DFT results

VSn2S6 (No. 164), uniaxially strained by +1.5% along [0001] | rev-vdW-DF2 | lattice parameter a: 3.562 Å | lattice parameter c: 17.52 Å | density: 4.147 g/cm^3 | mean NN distance: 2.519 Å | smallest first-neighbour distance of tin: 2.562 Å | largest Sn–ligand distance in the first coordination shell: 2.562 Å
cubic BaTiO3 (No. 221), +1.2% isotropic strain within the (001) plane | PBE | effective mass of electrons: 0.62 mₑ [experimental value: BaTiO3 (P4mm): electron mass 6.5 m_e (n-type)]
Ge3SSeTe (Cm) | PET-OMAD-S (machine-learned potential) | heat of formation: -0.18 eV atom⁻¹
ordered Hf0.25Ti0.75Si (No. 6) | r²SCAN | smallest first-neighbour distance of titanium: 2.563 Å | largest Ti–ligand distance in the first coordination shell: 2.826 Å
CdSnPBi (No. 160) | PET-OMat-S (machine-learned potential) | elastic stiffness constant C44: 4.43 GPa
WMoS4, sheet, -1% uniaxial strain along a shortest lattice vector | LAK | theoretical band gap: 2.02 eV
antifluorite Na2Se, uniaxially strained by +1% along [001] | PBEsol | cell volume per atom: 26.0 A^3/atom [experimental value: unstrained Na2Se (Fm-3m): volume 26.31 Å³/atom (diffraction)]
Li3PS4 (No. 121) | GLLB-SC (remark: doubtful) | m_h* (harmonic average over directions): 1.585 mₑ
InSb3Te6 (No. 8), +3.6% shear deformation between [001] and [010] | PBEsol+D3(BJ) (remark: doubtful: the gap is so narrow that the bands may be crossed or inverted) | theoretical smallest direct gap: 0.575 eV
Sr2Ta2O7 (No. 227) | revPBE | effective mass of electrons: 0.75 mₑ
beta-LiAl (No. 227) | WC | N(E) within ~0.2 eV of E_F: 0.193 states/eV per atom | avg. Fermi velocity v_F: 5.358 10⁵ m/s
FePtGe2 (No. 4) | PBE | largest single-site spin moment (m_max): 1.722 Bohr magnetons
HfZrSe4 (I41/a) | PBE | theoretical smallest direct gap: 0.735 eV
Mg3SSe2 (No. 156), uniaxially strained by -1% along [11-20] | r²SCAN | theoretical band gap: 3.23 eV
ScGaN2 (R-3m) | PBE (remark: without LO-TO splitting) | ω_max(Γ): 620 cm⁻¹
ordered Mg0.6Zn0.4O (No. 166) | PBE | theoretical band gap: 2.69 eV